Calculated properties

Hg3STe2 (100) (Cmc21), 20.0-Å-thick slab | vdW-DF-cx (remark: doubtful: it includes the strain energy of another functional's geometry) | surface energy per unit area: 0.2 J m⁻²
Sc3Si5 (P31m), neutral Si self-interstitial (Si_i), supercell of 24 atoms, under scandium-rich conditions | r2SCAN | E_f: 3.1 eV
CoNi3Cu2 (P3m1) | r2SCAN | net magnetic moment μ: 0.6 Bohr magnetons per atom
Pd9Ag2Sn (P4/mmm), neutral Pd vacancy defect (Vac_Pd) (site 3 of 4), 24-atom simulation cell, with respect to the elemental phases | PBEsol | E_f: 1.4 eV
Ir7Al (Immm) | PBEsol | computed E_gap: 0.0 eV
NpSeO5, free-standing 2D crystal | PBEsol+U | maximum local spin moment: 0.762 μ_B
Ca3Sn2O7 (Cmc21), substitutional S on the O site (S_O) (next to 2 Ca and 2 Sn), sublattice concentration 1/14 | DD-r2SCANH | computed largest energy gap near the Fermi level: 4.567 eV | computed highest occupied to lowest unoccupied eigenvalue gap: 4.567 eV
rhombohedral perovskite LaCoO3 | PBEsol | formation enthalpy: -2.4 eV per atom; vs measured: formation enthalpy = -1232 kJ/mol (powder, 298.15 K, acid solution calorimetry)
AgSn2Sb3 (Cc) | HISS | average DOS within approximately ±0.4 eV of the Fermi level: 0.052 states/eV per atom
TiAl5 (C2/m), substitutional Ge on the Al site (Ge_Al) (site 1 of 3), sublattice concentration 1/30 | r2SCAN+SOC | average DOS within approximately ±0.4 eV of the Fermi level: 0.576 states/eV per atom
Y3Cu2In3 (P31m), neutral In-on-Cu antisite, 24-atom cell, from the pure elements | MACE-MPA-0 (machine-learned potential) | E_f: 0.2 eV
Ba4In3GaBi4 (P3m1) | LDA (remark: doubtful: it includes the strain energy of another functional's geometry) | mixing energy relative to BaGaBi and BaInBi in the P3m1 structure: 3.040 meV/atom
Ag2ClBr (Fmm2), (010) surface, 11.8 Å film | r2SCAN | electron affinity (EA): 4.3 eV
Pt8CuAg3Ga4 (Immm) | r2SCAN | formation enthalpy: -0.4 eV per atom
CdGa4O7 (C2/c), neutral Ga vacancy (site 2 of 2), 24-atom cell | r2SCAN | cell spin magnetic moment: 3 μ_B | maximum local spin moment: 0.790 μ_B
pyrochlore-type Sc2Si2O7, substitutional Sn on the Sc site (Sn_Sc), sublattice concentration 1/8 | r2SCAN | cell length a: 9.338 Å | ⟨d⟩ from the doped site to its 2 NNs: 2.087 Å | volumetric strain based on volume per atom: 1.212 %